At the DFT (r2SCAN) level, boron [#5] (non-spin-polarized) shows a V/N of 7.5 Å^3/atom. Experiment gives B (R-3m) a volume of 7.84 Å³/atom (297 K, diffraction). At the DFT (r2SCAN) level, BaSiBi [#194] shows a volumetric mass density of 6.07 g/cm3, an energy relative to the most stable decomposition products of 313 meV/atom, a cohesive energy (E_coh) of 3.41 eV atom⁻¹ and a total DOS at the Fermi energy of 0.41 per eV per atom. According to DFT (r2SCAN), BaFeSn [#194] has a volumetric mass density of 5.41 g/cm3, an energy relative to the most stable decomposition products of 405 meV/atom, a cohesive energy (E_coh) of 3.48 eV atom⁻¹ and a total DOS at the Fermi energy of 0.12 per eV per atom. According to r2SCAN+rVV10, Ag2CuSbO4 [#13] has a V/N of 13.4 Å^3/atom. According to DFT (r2SCAN), Nb4B [#26] has a formation energy from the elements of -0.32 eV atom⁻¹. According to r2SCAN+U, LiFe2(PO4)3 [R-3] has a volumetric mass density of 3.11 g/cm3. At the DFT (r2SCAN) level, Au2RuO6 [#12] shows a formation energy from the elements of -0.39 eV atom⁻¹. According to hybrid DFT (HSE06), SrCa2BiN3 [#12] has a magnetic moment per atom of 0.00 μB/atom. According to DFT (r2SCAN), Fe7CoRh6 [#123] has a largest site-resolved magnetic moment of 3.43 Bohr magnetons, a saturation magnetisation μ_0M_s of 1.98 T, a magnitude of the spin polarization at the Fermi level of 78 % and a lowest energy among non-FM spin configurations, referenced to FM of 32 meV per magnetic atom. At the r2SCAN+U level, SrMnAsF [#129] shows a magnetic moment per atom of 0.00 μB/atom. At the r2SCAN+U level, LaCoInO5 [#14] shows a computed minimum direct energy gap of 1.56 eV. According to r2SCAN+rVV10, the (111) surface of HgCdO2 [Pnnm] has a surface energy σ of 0.87 J m⁻². According to DFT (r2SCAN), VMo2Si2 [P4/mbm] has a volumetric mass density of 7.10 g/cm3, an energy relative to the most stable decomposition products of 137 meV/atom, a cohesive energy (E_coh) of 5.42 eV atom⁻¹ and a total DOS at the Fermi energy of 0.57 per eV per atom. At the r2SCAN+rVV10 level, Sr4MgAs8O24I2 [#147] shows a volumetric mass density of 4.78 g/cm3 and a cohesive energy (E_coh) of 4.65 eV atom⁻¹. According to DFT (r2SCAN), Ga5C4 [#2] has a magnetic moment per atom of 0.00 μB/atom. At the r2SCAN+rVV10 level, GeSi2N4 [#164] shows a V/N of 9.9 Å^3/atom. According to r2SCAN+rVV10, VAu5BeSb3 [#69] has a V/N of 19.4 Å^3/atom. According to DFT (r2SCAN), In2MoO6 [#14] (non-spin-polarized) has a V/N of 14.1 Å^3/atom. At the DFT (r2SCAN) level, Ca2PdSnO6 [P21/m] shows a magnetic moment per atom of 0.00 μB/atom. At the DFT (r2SCAN) level, LaCoSi [P4/nmm] shows a volumetric mass density of 6.18 g/cm3, an energy relative to the most stable decomposition products of -69 meV/atom, a cohesive energy (E_coh) of 5.08 eV atom⁻¹ and a total DOS at the Fermi energy of 0.30 per eV per atom. According to DFT (r2SCAN), Rh2P [Fm-3m] has a B_0 of 247 GPa. At the DFT (r2SCAN) level, VPd5 [#65] shows a largest site-resolved magnetic moment of 1.59 Bohr magnetons, a saturation magnetisation μ_0M_s of 0.00 T, a magnitude of the spin polarization at the Fermi level of 0.00 % and a lowest energy among non-FM spin configurations, referenced to FM of -16 meV per magnetic atom. According to the RPA on formation and cohesion (on r2SCAN's orbitals), InAlSi2S6 [R3] has a cohesive energy E_coh from ACFDT-RPA of 3.94 eV atom⁻¹. At the r2SCAN+rVV10 level, Pd4Ag2Hg4Cd3S4 [#115] shows a magnetic moment per atom of 0.00 μB/atom. According to r2SCAN+rVV10, a (101) slab of Bi2Fe3O7 [#4] has an ionization potential of 4.31 eV. According to hybrid DFT (HSE06), Lu2AlCr6N9 [R-3] has a volumetric mass density of 7.69 g/cm3 and an energy relative to the most stable decomposition products of 110 meV/atom. At the r2SCAN+rVV10 level, BiSc3Te6 [#26] shows a computed minimum direct energy gap of 0.74 eV. According to r2SCAN+DMFT at 600 K with a fixed double counting, TiNb5Mn9Sn4Ge [#82] (double counting: fixed, bands: r2scan, kelvin: 600) has a magnetic-ion character at the poorer band edge in DMFT, set to 0 if gapless or if a wide band determines the gap of 0.00 %. At the DFT (r2SCAN) level, ZrTi2Ni3As [#129] (remark: the magnetic order is undecided) shows a largest site-resolved magnetic moment of 0.48 Bohr magnetons, a saturation magnetisation μ_0M_s of 0.00 T, a magnitude of the spin polarization at the Fermi level of 0.00 % and a lowest energy among non-FM spin configurations, referenced to FM of -1 meV per magnetic atom. At the DFT (r2SCAN) level, Zr2RuO6 [Pbcn] shows a magnetic moment per atom of 0.00 μB/atom. At the DFT (r2SCAN) level, CuMgO2 [#5] shows a largest site-resolved magnetic moment of 0.61 Bohr magnetons, a saturation magnetisation μ_0M_s of 0.00 T and a lowest energy among non-FM spin configurations, referenced to FM of -52.3 meV per magnetic atom. At the DFT (r2SCAN) level, La3Au5Si2 [Cm] shows a V/N of 23.4 Å^3/atom.